At the PBEsol level, trigonal Al3PtTiTa (space group P-3m1, no. 164) (P-3m1 order with 62% unlike pairs) shows an E_f of -0.6 eV per atom.
At the RPA@r2SCAN level, cubic SnPtLi (space group F-43m, no. 216) shows an E_f of -0.5 eV per atom.
At the LDA level, trigonal WTa3Si2C6 (space group P3m1, no. 156) (remark: doubtful: it includes the strain energy of another functional's geometry) shows an E_f of 0.2 eV per atom.
At the LAK level, orthorhombic Ag2AsOF5 (space group Imm2, no. 44) (remark: doubtful: it includes the strain energy of another functional's geometry) shows an E_f of -1.8 eV per atom.
According to r2SCAN+D3(BJ), monoclinic Zr3S3Se2Te (space group Cm, no. 8) has an E_f of -1.6 eV per atom.
According to PET-OMat-S (machine-learned potential), hexagonal AlPt2 (space group P63/mmc, no. 194) has an E_f of -0.8 eV per atom. In the lab, AlPt2 (Pmma) shows a formation enthalpy of -264 kJ/mol, or -0.9121 eV/atom (quoted from the de Boer 1988 and Pretorius 1991 compilations).
At the PBEsol level, trigonal Al2GaAs3 (space group P3m1, no. 156) shows an E_f of -0.4 eV per atom.
According to PBEsol, tetragonal Ru3MoSi2 (space group P4/mmm, no. 123) has an E_f of -0.5 eV per atom.